Calculated properties

Compound	Space group	Case	experimental value	Method	Remark	Result
CdHgZn2Se4	P1	neutral Se vacancy (next to 1 Hg and 3 Zn), 32-atom cell	-	HISS	-	calculated widest gap near the Fermi level 1.988 eV; calculated gap between filled and empty levels 1.988 eV
Ca3InN3	Cmcm	neutral Ca vacancy (site 2 of 2), 28-atom cell, from the pure elements	-	DFT (PBEsol)	-	formation energy 5.9 eV
CoCu₃Ni intermetallic	Cm, #8	-	-	PET-OMat-S (machine-learned potential)	-	shear modulus (Hill average) 64.64 GPa; Young's modulus (Hill average) 171.5 GPa; highest zone-centre vibration of the computed cell 254.1 cm⁻¹; Poisson's ratio (Hill average) 0.326; longitudinal speed of sound in a polycrystal 5.283 km/s; transverse speed of sound in a polycrystal 2.682 km/s
barium bismuth phosphide Ba₅Bi₂P	P-1, #2	neutral Bi_P defect, 32-atom supercell	-	r2SCAN meta-GGA	-	density of states within about 0.4 eV of the Fermi level 0.547 states/eV per atom
titanium vanadium indium carbide TiV₃In₂C₂	P3m1, #156	neutral Vac_V defect (site 1 of 3), 32-atom supercell, referenced to the pure elements	-	r2SCAN meta-GGA	-	formation energy 3.0 eV
Mn3Cr5Co	Imm2	-	-	r2SCAN meta-GGA	doubtful	magnetic moment 0.9 μB per atom
GeS (germanium(II) sulfide)	P3m1, #156	2D form, 3 ML	GeS (Pnma): electron affinity 4.11 eV (photoemission ionisation energy minus band gap)	HSE06 hybrid DFT	doubtful	electron affinity 5.8 eV
NiBi (nickel bismuthide)	Cmcm, #63	-	-	DFT (PBEsol)	-	density of states within about 0.2 eV of the Fermi level 0.602 states/eV per atom; mean Fermi velocity 5.494 10⁵ m/s
wolframite-type magnesium molybdate	-	(010) surface plane, slab thickness = 11.4 Å	-	DFT (PBEsol)	-	ionization energy 6.9 eV
Mg2Pd5Al	Pbam	(100) surface, 8.1 Å film	-	HSE06 hybrid DFT	-	calculated band gap 0.0 eV
MgHgSi2P4	I-4	-	-	r2SCAN meta-GGA	-	lattice constant a 5.674 Å; lattice constant c 10.43 Å
strontium nickel copper silicide Sr₂NiCu₃Si₂	P3m1, #156	-	-	HSE03	-	calculated band gap 0.0 eV
CaCuO2	P4/mmm	Bi substituting for Ca, 1 in 8	-	SOGGA	-	substitution energy 3.7 eV
Ti₆MoFe intermetallic	Fmmm, #69	-	-	DFT (PBEsol)	-	density of states within about 0.4 eV of the Fermi level 1.403 states/eV per atom
Ra2IrNiO6	Fm-3m	neutral Ni interstitial, 30-atom cell, from the pure elements	-	N12	doubtful: it includes the strain energy of another functional's geometry	formation energy 2.4 eV
ordered Cd₀.₅Zn₀.₅S	Pmc2₁, #26	(010) surface plane, slab thickness = 20.6 Å	-	DFT-LDA	-	electron affinity 4.5 eV
Ca₂ScPd₃ intermetallic	-	(101)-oriented film, thickness: approx. 10 Å, indexing: ordered cell, substitution: Sr for outermost Ca	-	r2SCAN meta-GGA	-	work function 3.0 eV
chalcopyrite zinc silicon nitride	-	Li_Zn defect, 1 out of 8	-	r2SCAN meta-GGA	-	substitution energy 1.1 eV
ordered GaSe₀.₅S₀.₅	-	2D form	-	sX-LDA	-	electron affinity 4.0 eV
CaMg₂Ir intermetallic	Cmcm, #63	(010) surface plane, slab thickness = 10.2 Å	-	HSE06 hybrid DFT	-	work function 2.6 eV
PuOBr	P4/nmm	(100) surface, 8.1 Å film	-	HSEsol	doubtful	electron affinity 2.2 eV
CaYPt₄Sn₂ intermetallic	P-6m2, #187	(11-20) surface plane, slab thickness = 9.0 Å	-	HISS	-	work function 4.1 eV
SnClI	Pnma, #62	Se_Cl defect, 1 out of 8	-	rev-vdW-DF2	doubtful: the moment doesn't fit the electron count, so bands are partly filled on this k-mesh	net spin moment of the cell 0.805 μB; largest spin moment on one atom 0.168 μB
tin cadmium mercury selenide Sn₄Cd₃HgSe₈	R3m, #160	-	-	DFT-LDA	-	hole mass (harmonic mean over directions) 0.546 m_e